[DFT-HSE06] CdCN2 (P63/mmc): calculated VBM–CBM gap = 3.4 eV
[DFT (LDA)] CoO (F-43m), FM configuration: calculated VBM–CBM gap = 0.0 eV
[r2SCAN+rVV10] Nb4NaCs3O12 (Im-3m) (remark: doubtful): harmonic mean of the directional hole effective masses = 1.167 m₀
[r2SCAN+rVV10] Al6IrNiPt2 (P3m1): E_f = -0.9 eV/atom
[DFT-r2SCAN] ordered Hf1.5Ti0.5Pt3 (Amm2): a-axis lattice constant = 4.842 angstrom, unit-cell edge length b = 4.844 angstrom, unit-cell parameter c = 14.59 angstrom, mass density = 17.03 g/cm^3, average nearest-neighbor distance ⟨d_NN⟩ = 2.719 angstrom
[DFT-PBEsol] MnCa2S3 (P-3m1), at the lattice parameters of Ca2MgS3: average nearest-neighbor distance ⟨d_NN⟩ = 2.713 angstrom, mean Mn-site bond distance (CN = 6) = 2.629 angstrom
[HSE06+D3] C10H9N3 (P-1), 2 GPa: a-axis lattice constant = 7.300 angstrom, unit-cell edge length b = 7.737 angstrom, unit-cell parameter c = 8.080 angstrom, mass density = 1.464 g/cm^3, average nearest-neighbor distance ⟨d_NN⟩ = 1.148 angstrom, minimum first-shell coordination distance d_min of N = 1.157 angstrom; vs measured: C10H9N3 (P-1): a = 8.008, b = 8.161, c = 8.197 Å (single crystal, 200 K, single-crystal X-ray diffraction, on the paper's own axes)
[revPBE0] GaInLi2Se2Te2 (P1): calculated VBM–CBM gap = 1.9 eV
[DFT-PBEsol] Al2Co (I4/mmm), at the lattice parameters of RuAl2: N(E) within ~0.2 eV of E_F = 0.589 states/eV per atom, mean Fermi speed = 2.539 10⁵ m/s, spin polarization near the Fermi level = -47.37 %, maximum local spin moment = 0.284 μ_B
[DFT-r2SCAN] BI3 (P6_3/m), 2 GPa: calculated minimum direct band gap = 2.882 eV
[DFT-PBEsol] La4RhLi3 (Pmm2): Debye temperature from elastic constants = 144.9 K
[DFT-r2SCAN] Cu4Ag3Pt (Pmm2), ε_biax = +1% in the (100) plane: maximum first-shell Pt–neighbour separation r_max = 2.868 angstrom, ε_zz (z normal to the (100) plane) = -1.404 %